Computed values

compound & symmetry & case & method & remark & calculated band gap [eV] & measured \\
\hline
Al5PAsSb3 & Imm2 & at 2 GPa & GW (G0W0@PBEsol) & - & 1.50 & - \\
rhombohedral Ge2S3 & R-3 & +2% uniaxial strain along [0001] & HSE06 & - & 0.91 & - \\
trigonal ordered AlP0.25As0.75 & P3m1 & on the lattice of Ga4PAs3 & r2SCAN & - & 2.05 & - \\
tetragonal AgRu2Mo & P4/mmm & - & MS-B86bl & - & 0.00 & - \\
hexagonal Ti5Mg & P-6m2 & - & HSE06 & - & 0.00 & - \\
monoclinic AgLi3Si2O6 & P2_1 & on the lattice of Li3AgGe2O6 & r2SCAN & - & 2.63 & - \\
skippenite (Bi2Se2Te) & R-3m & at 3 GPa & PBEsol+D3(BJ) & - & 0.46 & Bi2Se2Te (alloy, R-3m) at ambient pressure: band gap 0.25 eV (ARPES at 10-80 K) \\
cubic AlTiSr2O6 & Fm-3m & - & WC & - & 0.00 & - \\
KScS2 & P-3m1 & - & HSE06 & - & 2.88 & - \\
tetragonal Ge2Si & I-4m2 & - & HSE06 & - & 1.06 & - \\
tetragonal ordered Ga0.8Al0.2N & I-4m2 & at 4 GPa & PBEsol & - & 2.24 & Ga0.8Al0.2N (alloy, P63mc): band gap 3.81 eV (film, photoluminescence peak) \\
cubic AuCa3N & Pm-3m & +2.4% uniaxial strain along [001] & HSE12s & - & 0.00 & - \\
Pt2Co5NiGe4 & Fmm2 & - & HSE06 & doubtful: the cell isn't fully relaxed & 0.00 & - \\
orthorhombic B2PAs & Pmc2_1 & - & HSE06 & - & 1.53 & - \\
monoclinic MoSTe & Cm & +3% uniaxial strain along [010] & GAM & - & 0.75 & - \\
c-boron nitride & - & -1% biaxial strain in the (111) plane & PBEsol & - & 4.28 & unstrained BN (cubic, F-43m): band gap 6.0 eV (uncertainty 0.5 eV, X-ray emission spectra) \\
rhombohedral Cd2Mg2KAs3 & R-3m & - & HSE06 & - & 0.89 & - \\
monoclinic CdSb2S4 & C2/m & - & GW (G0W0@r²SCAN) & - & 1.90 & - \\
tetragonal SnTiS4 & I-4 & on the lattice of HfSnS4 & HSE06 & - & 1.99 & - \\
tetragonal CdNa2SbH & P4/mmm & - & MN12-SX & - & 0.00 & - \\
2H-molybdenum(IV) telluride & - & - & DD-PBE0 & - & 1.02 & band gap 1.0 eV (2H) \\
trigonal WMnBaO6 & P312 & -2% uniaxial strain along [11-20] & r2SCAN & - & 2.38 & - \\
hexagonal ZnMgSSe & P6_3mc & - & HSE06 & - & 3.10 & - \\
rhombohedral B5PAs3Sb & R3m & - & HSE06 & - & 1.13 & - \\